Computed values

TaAg3S3Te (#160) / PET-MAD-S 1.6 (machine-learned potential) / formation energy: -0.52 eV per atom
Cd2SSe (P63mc) / r2SCAN meta-GGA / lowest ω_opt(Γ) (< 0 if imaginary): 28.28 1/cm / lattice thermal conductivity (κxx + κyy + κzz)/3 at room temperature: 7.530 W/(m·K) / phonon thermal conductivity perpendicular to the c-axis at room temperature: 7.718 W/(m·K) / lattice thermal conductivity in the c direction at room temperature: 7.153 W/(m·K) / average κL at room temperature (isotopically pure): 7.745 W/(m·K)
ZrMoP (P-62m) / MACE-MPA-0 (machine-learned potential) / volume: 15.9 Å^3/atom
Nb5Mn2 (#166) / r2SCAN meta-GGA (remark: without LO-TO splitting) / highest phonon wavenumber at q = 0 (without LO–TO splitting): 265 1/cm
GaAl3N3P (#8) / HSE06 hybrid DFT / harmonic average of the effective mass of holes over crystal directions: 0.405 m_0 / Ga4N3P–Al4N3P mixing energy (Cm endmembers as reference): 5.777 meV atom⁻¹
Cu3InY2 (#99) / DFT (PBEsol) / volume: 18.7 Å^3/atom
D019 SnFe3 (#194), +0.5% [1-100] uniaxial strain / BLYP / magnetic moment: 1.78 μ_B/atom [lab value: SnFe3 (P63/mmc): net moment 1.7 μB/atom (at 2 K, by SQUID magnetometry, on a single crystal)]
Au2IrHf (#123) / DFT (PBEsol) / formation energy: -0.41 eV per atom
Mo2O3 (#167), +1.5% [11-20] uniaxial strain, lateral dimensions fixed / r2SCAN meta-GGA / computed band-gap energy: 0.00 eV
Mo5V3 (#229) / DFT (PBEsol) / density of electronic states g(E) within roughly 0.2 eV on either side of the Fermi level: 0.537 states/eV per atom / Voigt–Reuss–Hill shear modulus: 95.62 GPa / isotropic Young's modulus in the Voigt–Reuss–Hill (VRH) scheme: 254.9 GPa / c11: 446.6 GPa / c12: 158.6 GPa / c44: 72.29 GPa
CsSeO4 (#2) / HSE06 hybrid DFT / lowest ω_opt(Γ) (< 0 if imaginary): 34.08 1/cm
AlPd2Nb (#123), pressure: 2 GPa / r2SCAN+SOC / density of electronic states g(E) within roughly 0.2 eV on either side of the Fermi level: 0.565 states/eV per atom / average Fermi velocity: 4.899 10⁵ m/s
CoIrRuNb (#47) / MACE-MPA-0 (machine-learned potential) / lowest ω_opt(Γ) (< 0 if imaginary): 108.2 1/cm
Ni4InSb (C2/m) / MACE-MPA-0 (machine-learned potential) (remark: without LO-TO splitting) / highest phonon wavenumber at q = 0 (without LO–TO splitting): 195 1/cm
RbSi2N2I3 (Pmmn) / DFT (PBEsol) / D_calc: 4.701 g/cc / avg. NN distance rNN: 2.282 Å / lattice parameter along the a axis: 6.338 Å / lattice constant b: 19.16 Å / c-axis length: 3.201 Å / average distance from the Si site to its first coordination shell: 1.712 Å
ZnTe (#194) / r2SCAN meta-GGA / density of electronic states g(E) within roughly 0.2 eV on either side of the Fermi level: 0.264 states/eV per atom / average Fermi velocity: 5.019 10⁵ m/s
SnGe3Si6 (Imm2) / r2SCAN+rVV10 / computed direct band gap: 0.220 eV
Rb4SeTe (#166) / DFT (PBEsol) / bulk modulus B0: 14 GPa
NiCuMoTi3 (#139) / r2SCAN+rVV10 (remark: doubtful: the cell and its end members may not have kept one structure) / Ti3MoCu2–Ti3MoNi2 mixing energy (P4/mmm endmembers as reference): 2.732 meV atom⁻¹
SnGaCu (#216) / DFT (PBEsol) / c44: 21.13 GPa / polycrystalline Poisson's ratio ν (Hill average): 0.372 / aggregate compressional wave velocity VP: 3.829 km/s / isotropic aggregate VS: 1.728 km/s / ΘD (elastic): 218.4 K
NbLuS4 (#15) / r2SCAN meta-GGA / average distance from the S site to its first coordination shell: 2.401 Å
Al3In2As5 (#119) / r2SCANh / volume: 24.8 Å^3/atom
ZnO (#131) / CHGNet 0.3.0 (machine-learned potential) (remark: without LO-TO splitting) / highest phonon wavenumber at q = 0 (without LO–TO splitting): 558 1/cm [lab value: ZnO (P63mc): highest zone-centre phonon 552 cm⁻¹ (the silent B1 mode, at 10 K, by inelastic neutron scattering, on a single crystal)]
Al2CuAg3 (#156) / DFT (PBEsol) / electrical resistivity at 300 K: 8.3 uOhm cm